With CAM-B3LYP, we obtain for Mg5SSe4 (I4/mmm) (-1.5% biaxial strain in the (001) plane) (remark: doubtful: the k-mesh, or the interpolation on it, may be too coarse) a computed bandgap energy of 6.23 eV.

Calculations on CoPt₂Ni (C2/m, monoclinic) with r2SCAN meta-GGA yield a cell volume per atom of 13.3 A^3/atom.

Calculations on In₂B₃As₂Sb₃ (R3m, rhombohedral) with r2SCAN meta-GGA yield a formation energy per atom of 0.23 eV per atom.

Calculations on BaSi4O9 (C2) with MACE-MPA-0 (machine-learned potential) (remark: without LO-TO splitting) yield a highest optical phonon frequency at Γ of 989 cm-1.

With MACE-MPA-0 (machine-learned potential), we obtain for LiFeF4 (Cmmm) a shear modulus (VRH average) of 26.04 GPa, a polycrystalline Young's modulus (Hill) of 62.85 GPa, a νH of 0.207, an aggregate compressional wave velocity VP of 4.711 km s⁻¹, a polycrystalline transverse sound velocity of 2.864 km s⁻¹ and a Debye temperature (elastic) of 410.3 K.

Calculations on Nb₂WCN₂ (Amm2, orthorhombic) (+1.5% shear, axes [010] and [001]) with SOGGA yield a computed bandgap energy of 0.00 eV.

Calculations on SrAl2C2 (P-3m1) (-1% biaxial strain in the (0001) plane) with r2SCAN meta-GGA (remark: without LO-TO splitting) yield a highest optical phonon frequency at Γ of 583 cm-1.

With r2SCAN meta-GGA, we obtain for KScTeSe (P1, triclinic) a mass density of 4.108 g cm⁻³, a ⟨dNN⟩ of 2.918 Å, a cell length a of 7.189 Å, a lattice parameter b of 7.193 Å, a c-axis length of 8.231 Å and an average nearest-neighbor distance around Se (CN = 3) of 2.756 Å.

With DFT (PBEsol), we obtain for HgZn₃S₃Se (R3m, rhombohedral) a hole effective mass mh* harmonically averaged over directions of 0.268 m0, a shear modulus (VRH average) of 26.62 GPa, a polycrystalline Young's modulus (Hill) of 70.91 GPa, a second-order elastic constant C11 of 113.2 GPa and a second-order elastic constant C12 of 54.01 GPa.

Calculations on Sc2ZnTiO6 (R-3) with r2SCAN meta-GGA yield a hole effective mass mh* harmonically averaged over directions of 1.104 m0.

Calculations on ordered In₀.₅Ga₀.₅S (R3m, rhombohedral) (-1% biaxial strain parallel to (0001)) with r²SCAN+D3(BJ) yield a computed bandgap energy of 1.72 eV.

As measured, La4Se3O4 (Amm2) has a band gap of 1.9 eV (powder, diffuse reflectance). Calculations on La4Se3O4 (Amm2) with r2SCAN meta-GGA yield a computed smallest valence-to-conduction band gap at the same k-point of 1.696 eV.